Simulation summary

When Zn2CdMgSe4 [I-4] is calculated with r2SCAN+rVV10, the atomic volume is 25 A^3/atom. We ran r2SCAN on SnAg3Mg [Cmcm] and found that its atomic volume is 19 A^3/atom. When Sn3Au2 [P6_3/mmc] is calculated with r2SCAN, the atomic volume is 24 A^3/atom. We ran r2SCAN+rVV10 on PdLi2Ge [F-43m] and found that its atomic volume is 14 A^3/atom. We ran HSE06 on GeO [P212121] and found that its atomic volume is 16 A^3/atom. When Y16Mo15O48As [P-1] is calculated with r2SCAN+U, the atomic volume is 12 A^3/atom. We ran PBEsol on Sc7Ga2Te2 [Imm2] and found that its atomic volume is 22 A^3/atom. We ran r2SCAN+rVV10 on Hf5Sc5Ge6 [Amm2] and found that its atomic volume is 19 A^3/atom. When HfSi2O6 [P42/mnm] is calculated with r2SCAN, the atomic volume is 9 A^3/atom. When Cu3Nb2O8 [P-1] is calculated with r2SCAN, the atomic volume is 12 A^3/atom. We ran rev-vdW-DF2 on LaSbOSe2 [P4/nmm] and found that its atomic volume is 24 A^3/atom. When MoMn7Li16Te8O48 [R3] is calculated with r2SCAN+U, the atomic volume is 10 A^3/atom. We ran r2SCAN on MoScN2 [Pnma] and found that its atomic volume is 11 A^3/atom. We ran r2SCAN on Bi2Au [Pa-3] and found that its atomic volume is 28 A^3/atom. We ran r2SCAN on ZnLiPS4 [I-4] and found that its atomic volume is 21 A^3/atom. Experiment gives ZnLiPS4 (I-4) a volume of 20.96 Å³/atom (diffraction). When HgAg2GeTe2S2 [C2] is calculated with r2SCAN+rVV10, the atomic volume is 26 A^3/atom. When Zr4C3O [Cmmm] is calculated with r2SCAN, the atomic volume is 13 A^3/atom. When spinel Rh2CoO4 is calculated with r2SCAN, the atomic volume is 11 A^3/atom. We ran r2SCAN on Ga2PdTm [Cmcm] and found that its atomic volume is 18 A^3/atom. As measured, it has a volume of 17.85 Å³/atom (diffraction). We ran r2SCAN on Pd23FeSb12Te12 [R3] and found that its atomic volume is 21 A^3/atom. When Ca2K2Si2O7 [P6_3/mcm] is calculated with r2SCAN, the atomic volume is 15 A^3/atom. When SrHfSb2 [R-3m] is calculated with r2SCAN+rVV10, the atomic volume is 30 A^3/atom. We ran r2SCAN+rVV10 on PdSeO3 [P2_1/m] and found that its atomic volume is 15 A^3/atom. When PdSeO3 (P21/m) is measured, the volume is 15.14 Å³/atom (193 K, diffraction). When SnLaO [P4/nmm] is calculated with r2SCAN, the atomic volume is 23 A^3/atom.